MgZnB4C4 (P2/m) by DFT (PBE) => density 3.203 g/cm³, mean distance to the nearest neighbour 1.729 Å, lattice constant a 4.669 Å, lattice constant b 2.761 Å, lattice constant c 7.279 Å, β of the conventional cell 90.66 °
tetragonal In2AlP2Sb (I-4m2, tetragonal) by DFT (PBE) => density 4.479 g/cm³, mean distance to the nearest neighbour 2.556 Å, lattice constant a 4.255 Å, lattice constant c 18.04 Å, mean distance from the P site to its 4 nearest neighbours 2.524 Å
cubic germanium difluoride (Fm-3m, cubic) by rev-vdW-DF2 => density 4.423 g/cm³, mean distance to the nearest neighbour 2.380 Å, lattice constant a 5.497 Å, shortest distance from Ge to another atom 2.380 Å; vs measured: GeF2 (orthorhombic, P212121): density 3.64 g/cm³ (298 K)
rhombohedral ordered Mg0.5Zn0.5S (R-3m, rhombohedral) by DFT (PBE) => density 3.702 g/cm³, mean distance to the nearest neighbour 2.573 Å, lattice constant a 3.658 Å, lattice constant c 17.86 Å, mean distance from the Mg site to its 6 nearest neighbours 2.607 Å
trigonal Ga2Al4NAs5 (P3m1, trigonal) by DFT (PBEsol) => density 4.220 g/cm³, mean distance to the nearest neighbour 2.316 Å, lattice constant a 3.894 Å, lattice constant c 19.06 Å, mean distance from the As site to its 4 nearest neighbours 2.427 Å
orthorhombic VHf2NbO8 (Cmm2, orthorhombic) by DFT-LDA => density 7.671 g/cm³, mean distance to the nearest neighbour 1.982 Å, lattice constant a 6.629 Å, lattice constant b 6.661 Å, lattice constant c 6.166 Å, mean distance from the V site to its 6 nearest neighbours 1.978 Å
monoclinic YScLa2O6 (P21/c, monoclinic) by DFT (PBEsol) => density 6.015 g/cm³, mean distance to the nearest neighbour 2.172 Å, lattice constant a 5.737 Å, lattice constant b 5.920 Å, lattice constant c 10.02 Å, β of the conventional cell 124.6 °
monoclinic Sc2BAl3N6 (Cm, monoclinic) by DFT (PBEsol) => density 3.272 g/cm³, mean distance to the nearest neighbour 1.773 Å, lattice constant a 5.383 Å, lattice constant b 9.286 Å, lattice constant c 5.633 Å, β of the conventional cell 106.7 °
orthorhombic ordered AlP0.25As0.75 (Amm2, orthorhombic) by DFT (PBE) => density 3.305 g/cm³, mean distance to the nearest neighbour 2.436 Å, lattice constant a 4.015 Å, lattice constant b 8.026 Å, lattice constant c 11.34 Å, mean distance from the Al site to its 4 nearest neighbours 2.457 Å
rhombohedral CdBe4S4Te (R3m, rhombohedral) by DFT (PBE) => density 3.691 g/cm³, mean distance to the nearest neighbour 2.180 Å, lattice constant a 3.691 Å, lattice constant c 46.25 Å, mean distance from the Be site to its 4 nearest neighbours 2.237 Å
monoclinic ordered Zr0.5Ti0.5O2 (Pc, monoclinic) by DFT (PBE) => density 5.015 g/cm³, mean distance to the nearest neighbour 1.924 Å, lattice constant a 4.999 Å, lattice constant b 5.001 Å, lattice constant c 5.413 Å, β of the conventional cell 96.33 °; vs measured: Zr0.5Ti0.5O2 (orthorhombic, Pbcn): density 5.15 g/cm³ (theoretical density from unit cell)
tetragonal RbLaSn2O6 (I-42m, tetragonal) by DFT (PBEsol) => density 6.866 g/cm³, mean distance to the nearest neighbour 2.182 Å, lattice constant a 5.696 Å, lattice constant c 8.317 Å, mean distance from the Rb site to its 20 nearest neighbours 3.153 Å
cubic PtVSi (F-43m, cubic) by DFT (PBEsol) => density 9.934 g/cm³, mean distance to the nearest neighbour 2.460 Å, lattice constant a 5.680 Å, mean distance from the V site to its 4 nearest neighbours 2.460 Å
rhombohedral SrAl2SnO6 (R32, rhombohedral) by DFT (PBEsol) => density 5.661 g/cm³, mean distance to the nearest neighbour 1.965 Å, lattice constant a 5.271 Å, lattice constant c 13.03 Å
monoclinic TiHfGe2Si2 (C2, monoclinic) by DFT (PBE) => density 7.323 g/cm³, mean distance to the nearest neighbour 2.643 Å, lattice constant a 5.049 Å, lattice constant b 8.646 Å, lattice constant c 5.109 Å, β of the conventional cell 119.5 °
α-PbO2-type magnesium hydride, initially orthorhombic Pca2_1 by DFT (PBEsol) => density 1.483 g/cm³, mean distance to the nearest neighbour 1.903 Å, lattice constant a 4.468 Å, lattice constant b 5.389 Å, lattice constant c 4.895 Å, shortest distance from Mg to another atom 1.903 Å; vs measured: a = 4.521, b = 5.438, c = 4.934 Å (295 K, powder diffraction, on the paper's own axes); MgH2 (P42/mnm): density 1.45 g/cm³
rhombohedral Li2BiNbO6 (R-3, rhombohedral) by DFT (PBEsol) => density 6.095 g/cm³, mean distance to the nearest neighbour 1.972 Å, lattice constant a 5.210 Å, lattice constant c 14.31 Å, mean distance from the Bi site to its 6 nearest neighbours 2.109 Å
HfSiC2 (P3m1) by DFT (PBEsol) => density 7.387 g/cm³, mean distance to the nearest neighbour 1.945 Å, lattice constant a 3.356 Å, lattice constant c 5.313 Å, mean distance from the Hf site to its 4 nearest neighbours 2.110 Å
gamma-CuBr (F-43m), started as zinc blende by PBE+D3(BJ) => density 5.283 g/cm³, mean distance to the nearest neighbour 2.447 Å, lattice constant a 5.650 Å, shortest distance from Cu to another atom 2.447 Å; vs measured: density 5.05 g/cm³, a = 5.7 Å (cF8)
trigonal MoSSe (P-3m1, trigonal) by PBE+D3(BJ) => density 6.219 g/cm³, mean distance to the nearest neighbour 2.463 Å, lattice constant a 3.209 Å, lattice constant c 24.79 Å
cubic Cs2RbYCl6 (Fm-3m, cubic) by DFT (PBE) => density 2.808 g/cm³, mean distance to the nearest neighbour 2.979 Å, lattice constant a 11.56 Å, mean distance from the Rb site to its 6 nearest neighbours 3.142 Å
hexagonal Mo3NbS8 (P-6m2, hexagonal) by PBE+D3(BJ) => density 5.021 g/cm³, mean distance to the nearest neighbour 2.415 Å, lattice constant a 3.186 Å, lattice constant c 23.97 Å, mean distance from the Nb site to its 6 nearest neighbours 2.441 Å
orthorhombic BaSrZr2O6 (Cmmm, orthorhombic) by DFT (PBE) => density 5.685 g/cm³, mean distance to the nearest neighbour 2.238 Å, lattice constant a 8.322 Å, lattice constant b 8.376 Å, lattice constant c 4.219 Å, shortest distance from Zr to another atom 2.100 Å
orthorhombic Rb2GeSnIBr5 (Pmmm, orthorhombic) by DFT (PBEsol) => density 4.067 g/cm³, mean distance to the nearest neighbour 3.023 Å, lattice constant a 5.610 Å, lattice constant b 5.789 Å, lattice constant c 11.17 Å, mean distance from the Ge site to its 6 nearest neighbours 2.806 Å